Formula, Symmetry, Case, lab value, Theory, Remark, Result
chalcopyrite CuGaTe2, I-42d, "As substituting for Ga, 10% As", -, HSE, -, a 6.079 Å; unit-cell parameter c 12.08 Å; mean dopant-site bond length (CN = 4) 2.791 Å; volumetric strain based on volume per atom 0.958 %
UNCl, #129, -, "a = 3.979, c = 6.811 Å (diffraction)", GGA-PBEsol, -, a 3.815 Å; unit-cell parameter c 6.969 Å
calcium aluminum oxide (Ca4Al6O13), #217, "Cu substituting for Ca (Cu(Ca)), 1 out of 8", -, r²SCAN, -, a 8.729 Å; mean dopant-site bond length (CN = 4) 2.070 Å; volumetric strain based on volume per atom -2.234 %
delafossite PdCoO2, R-3m, "Be substituting for Co, 1 in 7", -, r²SCAN, -, a 2.804 Å; unit-cell parameter c 17.66 Å; mean dopant-site bond length (CN = 6) 1.828 Å; volumetric strain based on volume per atom -2.011 %
HfZrAsP, #164, "Y substituting for Hf (Y(Hf)), 1 out of 8", -, r²SCAN, -, a 3.751 Å; unit-cell parameter c 12.72 Å; mean dopant-site bond length (CN = 6) 2.750 Å; volumetric strain based on volume per atom 1.466 %
ZnSn2Bi intermetallic, #160, -, -, r²SCAN, -, a 4.390 Å; unit-cell parameter c 19.52 Å; volumetric mass density 7.827 g/cm3; average distance from each atom to its closest neighbor 2.914 Å; shortest interatomic distance d_min 2.804 Å
titanium tantalum silicide (TiTaSi), #129, -, -, r²SCAN, -, a 3.591 Å; unit-cell parameter c 7.215 Å; volumetric mass density 9.169 g/cm3; average distance from each atom to its closest neighbor 2.600 Å; shortest interatomic distance d_min 2.539 Å
La2PdZn intermetallic, #11, "Mg substituting for Zn (Mg(Zn)), 1 out of 8", -, r²SCAN, -, a 6.124 Å; lattice constant b 4.739 Å; unit-cell parameter c 8.020 Å; mean dopant-site bond length (CN = 9) 3.197 Å; volumetric strain based on volume per atom 0.837 %
cadmium zinc telluride (Cd3Zn2Te5), #8, -, -, GGA-PBEsol, -, a 7.732 Å; lattice constant b 4.465 Å; unit-cell parameter c 18.52 Å
sodium gallium fluoride (Na2GaF5), #12, -, -, HSE, -, a 6.622 Å; lattice constant b 10.35 Å; unit-cell parameter c 3.792 Å; volumetric mass density 3.284 g/cm3; average distance from each atom to its closest neighbor 2.006 Å; mean bond length at the Ga site for 6-fold coordination 1.892 Å
lead tin telluride (Pb4SnTe5), #139, -, -, r²SCAN, -, a 4.599 Å; unit-cell parameter c 32.52 Å; volumetric mass density 7.654 g/cm3; average distance from each atom to its closest neighbor 3.232 Å; shortest interatomic distance d_min 3.197 Å
InAlPSb, #25, "Pb substituting for In (Pb(In)) (site 3 of 3), 1 out of 6", -, r²SCAN, -, a 4.284 Å; lattice constant b 4.258 Å; unit-cell parameter c 18.20 Å; mean dopant-site bond length (CN = 4) 2.836 Å; volumetric strain based on volume per atom 1.700 %
Ga5Al3As6Sb2, #6, "Sn substituting for Sb (Sn(Sb)) (next to 1 Al and 3 Ga), 1 out of 4", -, r²SCAN, -, a 8.188 Å; lattice constant b 4.060 Å; unit-cell parameter c 12.36 Å; mean dopant-site bond length (CN = 4) 2.610 Å; volumetric strain based on volume per atom -0.020 %
SrMgIn2Al, I-4m2, "Sn substituting for Mg, 1 in 5", -, r²SCAN, -, a 4.654 Å; unit-cell parameter c 12.27 Å; mean dopant-site bond length (CN = 4) 2.916 Å; volumetric strain based on volume per atom 1.168 %
AuAg, P-6m2, "Cd substituting for Au, 8.33% Cd", -, r²SCAN, "doubtful: differences from other cells or methods may come from unequal k-meshes, smearings or other settings", a 2.901 Å; unit-cell parameter c 4.811 Å; volumetric strain based on volume per atom 0.694 %
famatinite-type InGa3P4, #121, -, -, r²SCAN, -, a 5.568 Å; unit-cell parameter c 11.10 Å
Y3AgZn2, P4/mmm, -, -, r²SCAN, -, a 3.581 Å; unit-cell parameter c 10.76 Å; volumetric mass density 6.081 g/cm3; average distance from each atom to its closest neighbor 3.092 Å; shortest interatomic distance d_min 3.072 Å
CrCu7 intermetallic, #225, "Mn substituting for Cr (Mn(Cr)), 1 out of 4", -, GGA-PBEsol, -, a 7.208 Å; mean dopant-site bond length (CN = 12) 2.541 Å; volumetric strain based on volume per atom -0.187 %
barium zirconium lead oxide (Ba3Zr2PbO9), #164, -, -, r²SCAN, -, a 5.980 Å; unit-cell parameter c 7.326 Å
MnCo3Pt7Ni5 intermetallic, #44, "Al substituting for Pt (Al(Pt)) (site 4 of 7), with 14.3% aluminum", -, GGA-PBEsol, -, a 3.776 Å; lattice constant b 3.796 Å; unit-cell parameter c 27.87 Å; mean dopant-site bond length (CN = 12) 2.534 Å; volumetric strain based on volume per atom -1.986 %
Zn3CdSe4, "Cm, No. 8", "substitutional boron impurity at the zinc site (site 1 of 3), site fraction 1/12", -, r²SCAN, -, a 14.91 Å; lattice constant b 4.080 Å; unit-cell parameter c 7.036 Å; mean dopant-site bond length (CN = 4) 2.150 Å; volumetric strain based on volume per atom -1.931 %
Ba2CdSe2F2, P-4m2, "O substituting for F (site 1 of 2), 1 in 8", -, r²SCAN, -, a 4.282 Å; unit-cell parameter c 9.697 Å; mean dopant-site bond length (CN = 4) 2.495 Å; volumetric strain based on volume per atom 1.145 %
orthorhombic V2O5, #59, "P substituting for O (P(O)) (2-fold site), with 10% phosphorus", -, r²SCAN, -, a 3.580 Å; lattice constant b 12.69 Å; mean dopant-site bond length (CN = 2) 2.344 Å; volumetric strain based on volume per atom 5.981 %
CsCl-type NiMn, -, "Cu substituting for Ni (Cu(Ni)), 1 out of 16", -, GGA-PBEsol, -, a 2.871 Å; mean dopant-site bond length (CN = 8) 2.496 Å; volumetric strain based on volume per atom 0.223 %